DFT results

r2SCAN run on orthorhombic Rb3CuF5 in Immm (remark: the magnetic order is undecided) finished: maximum magnetic moment on an individual atom = 0.78 Bohr magnetons, volume magnetization μ_0M = 0.07 T, ferromagnetic stabilization energy relative to the lowest competing magnetic order = 0.0 meV per magnetic atom
r2SCAN run on orthorhombic TiAuIn in Cmcm finished: maximum magnetic moment on an individual atom = 1.22 Bohr magnetons, volume magnetization μ_0M = 0.00 T, absolute spin polarisation at the Fermi level = 0.0 %, ferromagnetic stabilization energy relative to the lowest competing magnetic order = -19 meV per magnetic atom
r2SCAN run on tetragonal CaMnGe in P4/nmm finished: maximum magnetic moment on an individual atom = 3.91 Bohr magnetons, volume magnetization μ_0M = 0.00 T, ferromagnetic stabilization energy relative to the lowest competing magnetic order = -321.7 meV per magnetic atom; vs lab value: ordered moment = 3.34 μB (for Mn, by neutron diffraction, where another study found 3.8 μB)
r2SCAN run on monoclinic NaMn3O4 in Pc (remark: the magnetic order is undecided) finished: maximum magnetic moment on an individual atom = 3.79 Bohr magnetons, volume magnetization μ_0M = 0.45 T, ferromagnetic stabilization energy relative to the lowest competing magnetic order = -102 meV per magnetic atom